According to r²SCAN, a Pd atom occupying a Si lattice site in TaSi2 [P3212] (site fraction 1/18) has a unit cell dimension a of 4.789 angstrom, a unit cell dimension c of 6.607 angstrom, a doped-site bond distance d_avg, averaged over the 14 nearest neighbours of 2.852 angstrom and a relative variation of the volume per atom of 1.236 %.
At the r²SCAN level, an Ag atom occupying a Ni lattice site in Rh3Ni [Pm-3m] (site fraction 1/8) shows a unit cell dimension a of 3.762 angstrom, a doped-site bond distance d_avg, averaged over the 12 nearest neighbours of 2.718 angstrom and a relative variation of the volume per atom of 1.448 %.
At the r²SCAN level, LaNi2Ga [R-3m] shows a unit cell dimension a of 4.170 angstrom, a unit cell dimension c of 14.51 angstrom, a density of 7.436 g cm⁻³, an avg. NN distance rNN of 2.538 angstrom and a shortest interatomic distance of 2.442 angstrom.
According to r²SCAN, a Ti atom occupying an Au lattice site in auricupride (AuCu3) (site fraction 1/8) has a unit cell dimension a of 3.732 angstrom, a doped-site bond distance d_avg, averaged over the 12 nearest neighbours of 2.611 angstrom and a relative variation of the volume per atom of -0.407 %.
According to r2SCAN+D3(BJ), a Hf atom occupying a Nb lattice site in 2H-NbSe2 (site fraction 1/8) has a unit cell dimension a of 3.484 angstrom, a unit cell dimension c of 12.92 angstrom, a doped-site bond distance d_avg, averaged over the 6 nearest neighbours of 2.650 angstrom and a relative variation of the volume per atom of 1.522 %.
At the GGA-PBEsol level, UFe2CSi [Cmcm] shows a unit cell dimension a of 3.667 angstrom, a cell length b of 10.59 angstrom, a unit cell dimension c of 6.433 angstrom, a density of 10.37 g cm⁻³, an avg. NN distance rNN of 2.028 angstrom and a shortest interatomic distance of 1.770 angstrom.
According to r²SCAN, a Hg atom occupying an In lattice site in InBi [P-6m2] (site fraction 1/18) has a unit cell dimension a of 3.452 angstrom, a unit cell dimension c of 5.793 angstrom, a doped-site bond distance d_avg, averaged over the 12 nearest neighbours of 3.614 angstrom and a relative variation of the volume per atom of 1.367 %.
At the r²SCAN level, a Cu atom occupying a Pt lattice site (site 2 of 4) in Zr2NbPt9 [P4/mmm] (site fraction 1/18) shows a unit cell dimension a of 3.987 angstrom, a unit cell dimension c of 12.07 angstrom, a doped-site bond distance d_avg, averaged over the 12 nearest neighbours of 2.823 angstrom and a relative variation of the volume per atom of -0.557 %.
According to r²SCAN, a Cu atom occupying a Cd lattice site in Cd2GeAs4 [Pnma] (site fraction 1/8) has a unit cell dimension a of 7.196 angstrom, a cell length b of 7.426 angstrom, a unit cell dimension c of 12.63 angstrom, a doped-site bond distance d_avg, averaged over the 4 nearest neighbours of 2.479 angstrom and a relative variation of the volume per atom of -2.806 %.
At the HSE level, ScSeS [P-1] shows a unit cell dimension a of 3.890 angstrom, a cell length b of 5.161 angstrom, a unit cell dimension c of 6.971 angstrom, a density of 4.032 g cm⁻³, an avg. NN distance rNN of 2.475 angstrom and a shortest interatomic distance of 2.378 angstrom.
At the r²SCAN level, CdZnSi2As4 [I-4] shows a unit cell dimension a of 5.753 angstrom, a unit cell dimension c of 10.97 angstrom, a density of 4.880 g cm⁻³, an avg. NN distance rNN of 2.409 angstrom and an average bond length from Si to its 4 closest atoms of 2.368 angstrom.
At the r²SCAN level, a Co atom occupying an Ir lattice site in IrB [Cmcm] (site fraction 1/16) shows a unit cell dimension a of 3.982 angstrom, a cell length b of 5.836 angstrom, a unit cell dimension c of 3.899 angstrom, a doped-site bond distance d_avg, averaged over the 5 nearest neighbours of 2.066 angstrom and a relative variation of the volume per atom of -1.465 %.
According to r²SCAN, PtGaGe [F-43m] has a unit cell dimension a of 5.969 angstrom.
According to r²SCAN, Cd substituting for Ag (site 1 of 2) in Ag6InSb [P-6m2] (1 in 18) has a unit cell dimension a of 6.093 angstrom, a unit cell dimension c of 4.762 angstrom, a doped-site bond distance d_avg, averaged over the 12 nearest neighbours of 3.034 angstrom and a relative variation of the volume per atom of 1.054 %.
At the r2SCAN+D3(BJ) level, W2Ti2Mo4Se15S [P1] shows a unit cell dimension a of 6.646 angstrom, a cell length b of 6.678 angstrom and a unit cell dimension c of 13.26 angstrom.
At the GGA-PBEsol level, BaHfS3 [Pnma] shows a unit cell dimension a of 7.025 angstrom, a cell length b of 9.878 angstrom, a unit cell dimension c of 6.924 angstrom, a density of 5.695 g cm⁻³, an avg. NN distance rNN of 2.633 angstrom and a shortest interatomic distance of 2.507 angstrom. Experiment gives BaHfS3 (Pnma) a = 7, b = 9.92, c = 6.99 Å (quoted experimental cell, on the paper's own axes).
According to r²SCAN, a Sb atom occupying a Te lattice site (site 1 of 2) in BaCu2Te2 [Pnma] (site fraction 1/16) has a unit cell dimension a of 10.14 angstrom, a cell length b of 4.434 angstrom, a unit cell dimension c of 11.50 angstrom, a doped-site bond distance d_avg, averaged over the 4 nearest neighbours of 2.575 angstrom and a relative variation of the volume per atom of -0.063 %.
According to r²SCAN, a Ga atom occupying an Al lattice site (next to 6 Al and 6 Ta) in TiTa5Al2C4 [P3m1] (site fraction 1/8) has a unit cell dimension a of 3.099 angstrom, a unit cell dimension c of 18.96 angstrom, a doped-site bond distance d_avg, averaged over the 12 nearest neighbours of 2.971 angstrom and a relative variation of the volume per atom of -0.075 %.
At the r²SCAN level, a Cd atom occupying a Pd lattice site (next to 6 Al and 7 Pd) in Pd5Al3 [Pbam] (5% Cd-doped) shows a unit cell dimension a of 5.410 angstrom, a cell length b of 10.58 angstrom, a unit cell dimension c of 4.056 angstrom, a doped-site bond distance d_avg, averaged over the 13 nearest neighbours of 2.837 angstrom and a relative variation of the volume per atom of 1.537 %.
According to r²SCAN, Ta2Nb2Ir5 [Immm] (remark: doubtful: the cells may differ in a second way, such as a distortion that only some of them made, so their differences needn't come from the stated change) has a unit cell dimension a of 3.923 angstrom, a cell length b of 8.359 angstrom and a unit cell dimension c of 8.688 angstrom.
At the r2SCAN+D3(BJ) level, Ti2Sn3S6Se4 [P3m1] shows a unit cell dimension a of 3.629 angstrom and a unit cell dimension c of 29.93 angstrom.
At the r²SCAN level, GaAl3P2Sb2 [Cm] shows a unit cell dimension a of 13.59 angstrom, a cell length b of 4.112 angstrom and a unit cell dimension c of 7.129 angstrom.
At the GGA-PBEsol level, ScAgV2O7 [C2] shows a unit cell dimension a of 7.265 angstrom, a cell length b of 8.485 angstrom and a unit cell dimension c of 4.967 angstrom.
At the r²SCAN level, BaPt2CuGa4 [R-3m] shows a unit cell dimension a of 4.295 angstrom, a unit cell dimension c of 28.92 angstrom, a density of 9.380 g cm⁻³, an avg. NN distance rNN of 2.674 angstrom and a shortest interatomic distance of 2.572 angstrom.
According to r²SCAN, Y3Ag3Al7Ge [P1] (large pair separation) has a unit cell dimension a of 8.263 angstrom, a cell length b of 8.340 angstrom, a unit cell dimension c of 8.698 angstrom and a shortest Ge–Ge distance of 4.456 angstrom.
According to r²SCAN, a Bi atom occupying a Te lattice site (site 1 of 7) in ordered CdSe0.125Te0.875 [P3m1] (site fraction 1/21) has a unit cell dimension a of 4.590 angstrom, a unit cell dimension c of 30.27 angstrom, a doped-site bond distance d_avg, averaged over the 4 nearest neighbours of 2.855 angstrom and a relative variation of the volume per atom of 0.233 %.
At the r²SCAN level, Cu2SiS3 [Cmc21] shows a unit cell dimension a of 10.91 angstrom, a cell length b of 6.352 angstrom and a unit cell dimension c of 6.043 angstrom. When it is measured, a = 3.684, c = 6.004 Å (high-temperature form, 298 K, on the paper's own axes).
At the r²SCAN level, Pt substituting for Au (5-fold site) in LaAu3In4 [P4/mmm] (1 in 12) shows a unit cell dimension a of 4.525 angstrom, a unit cell dimension c of 9.273 angstrom, a doped-site bond distance d_avg, averaged over the 5 nearest neighbours of 2.722 angstrom and a relative variation of the volume per atom of -0.396 %.
According to r²SCAN, an Au atom occupying a Fe lattice site in FeAl [Pm-3m] (site fraction 1/16) (remark: doubtful) has a unit cell dimension a of 2.899 angstrom, a doped-site bond distance d_avg, averaged over the 8 nearest neighbours of 2.602 angstrom and a relative variation of the volume per atom of 5.148 %.
According to r²SCAN, ordered Ba0.5Ca0.5Au [Fm-3m] has a unit cell dimension a of 7.656 angstrom, a density of 8.458 g cm⁻³, an avg. NN distance rNN of 3.315 angstrom and a shortest interatomic distance of 3.315 angstrom.
At the r²SCAN level, Ru3Al2Si [P2/m] shows a unit cell dimension a of 4.188 angstrom, a cell length b of 2.951 angstrom, a unit cell dimension c of 6.600 angstrom, a density of 8.271 g cm⁻³, an avg. NN distance rNN of 2.526 angstrom and an average bond length from Si to its 8 closest atoms of 2.525 angstrom.
According to r²SCAN, Nb substituting for Zr in Mg2ZrRh4Ge [P4/mmm] (1 in 4) has a unit cell dimension a of 4.319 angstrom, a unit cell dimension c of 6.379 angstrom, a doped-site bond distance d_avg, averaged over the 14 nearest neighbours of 2.865 angstrom and a relative variation of the volume per atom of -0.643 %.